crystal  symmetry  system  method  atomic volume [Å³/atom]  lab value
SrMn7O12  Im-3  -  r2SCAN+U  10.2  -
Cu2GeTe3  Imm2  -  r2SCAN+rVV10  26.4  -
AgMo6Te6  C2/m  -  r2SCAN+rVV10  25.1  volume = 24.63 Å³/atom (diffraction)
Hf2.25Ti0.75Ni20B6  Fm-3m  random mixed crystal  DFT-r2SCAN  10.1  -
Ca3.5Sr0.5IrO6  R-3c  random alloy  DFT-r2SCAN  13.0  -
Zr5Ag0.5Al0.5Sb3  P63/mcm  random mixed crystal  DFT-r2SCAN  21.3  -
C13H14Cl2N2Pb  P21/m  -  r2SCAN+rVV10  10.8  -
Zn0.514Cd0.486Se  F-43m  random mixed crystal  r2SCAN+rVV10  25.1  -